DFT results

- KIn3Al4Se8 (space group P1): r²SCAN+rVV10 B0 23 GPa
- MnReF6 (space group P2/c): r²SCAN+U volume per atom 13.9 A^3/atom
- Ag3In(PO4)2(111) slab (space group C2/m): r2SCAN ionization energy 6.07 eV
- V6Mo13N20 (space group P-3): r2SCAN B0 352 GPa
- LaMnNi2 (space group P2/c): r2SCAN theoretical density 6.98 g/cm³, energy above the lowest-energy combination of other phases 44 meV/atom, cohesive energy 4.35 eV/atom, total DOS at the Fermi energy 0.56 per eV per atom
- ZrNb3Fe6Ga2 (space group P3m1), (10-10) surface: r2SCAN γ_surf 2.40 J/m²
- Hf2TaC2N(01-12) slab (space group P-3m1): r2SCAN E_vac − EF 2.84 eV
- Ni2IrO5 (space group Cc): r²SCAN+U theoretical density 7.74 g/cm³, energy above the lowest-energy combination of other phases 70 meV/atom
- VMn2Pd3 (space group Amm2): r2SCAN enthalpy of formation -0.33 eV/atom
- BaNi2O3 (space group I4_1/amd): r²SCAN+U enthalpy of formation -1.62 eV/atom
- cubic perovskite LaCuO3(210) slab: r2SCAN γ_surf 1.43 J/m²
- BaCuFeO3 (space group Cmce): r²SCAN+U enthalpy of formation -1.89 eV/atom
- BaSrZr2O6 (space group Imm2): HSE06 computed electronic band gap 5.02 eV
- cubic Cs2CuSbCl6: HSEsol computed electronic band gap 1.67 eV; vs experiment: Cs2CuSbCl6 (double perovskite, Fm-3m): optical gap = 1.5 eV (film, 298 K, direct, UV-Vis Tauc plot)
- LiErO2 (space group I41/amd): HSE06 theoretical density 6.95 g/cm³
- C14H6N6Se (space group P-1): G0W0 with the Bethe-Salpeter equation (from r²SCAN) lowest G₀W₀-BSE excitation energy at Q = 0 0.99 eV, computed Eb of the optical-gap exciton 0.50 eV
- YCoSi2(010) slab (space group P2_1/m): r2SCAN γ_surf 1.54 J/m²
- ScCr2Co (space group Pmma), non-spin-polarized: r2SCAN volume per atom 12.9 A^3/atom
- Bi2PtO6 (space group P-31c): r²SCAN+rVV10 volume per atom 13.8 A^3/atom
- CuMg3Ni2O6 (space group Cm): r²SCAN+U G 107 GPa, Young's modulus (Y) 268 GPa
- beta-AgGaO2: r2SCAN volume per atom 13.6 A^3/atom; vs experiment: volume = 13.59 Å³/atom (293 K, diffraction)
- Lu3FeCo2C3 (space group P-4m2): r2SCAN theoretical density 9.38 g/cm³, cohesive energy 5.91 eV/atom, total DOS at the Fermi energy 0.377 per eV per atom
- YMg2Pt (space group Cmcm): r2SCAN theoretical density 6.34 g/cm³, energy above the lowest-energy combination of other phases 9 meV/atom, cohesive energy 4.06 eV/atom, total DOS at the Fermi energy 0.52 per eV per atom
- Mn2Co4Ga (space group R-3m): r2SCAN largest atomic magnetic moment 3.21 Bohr magnetons, magnetization 1.80 T, abs(P(EF)) 1 %, E(lowest non-FM order) − E(FM) 62 meV per magnetic atom
- corundum-type Co2O3: r²SCAN+U computed electronic band gap 2.34 eV; vs experiment: Co2O3 (phase not stated): band gap = 1.8 eV (approximate value)
- Cu2MgSiSe4 (space group I-4): HSE06 computed minimum direct energy gap 2.15 eV
- Fe2(S2)(SO4)2·22H2O (space group P-1): HSE06+D3 (remark: the magnetic order is undecided) largest atomic magnetic moment 3.89 Bohr magnetons, magnetization 0.00 T
- Ti3Ni8Zn5 (space group Pm-3m): PBEsol volume per atom 12.0 A^3/atom
- VFeRhGa (space group F-43m): revTPSS largest atomic magnetic moment 1.61 Bohr magnetons, magnetization 0.00 T, abs(P(EF)) 0.00 %, E(lowest non-FM order) − E(FM) -73 meV per magnetic atom
- FeCoB (space group Fmmm): r2SCAN enthalpy of formation -0.21 eV/atom
- CaMgCoSnS4 (space group Pm): r2SCAN largest atomic magnetic moment 2.30 Bohr magnetons, magnetization 0.00 T
- FeVS3 (space group R3c): r2SCAN volume per atom 17.1 A^3/atom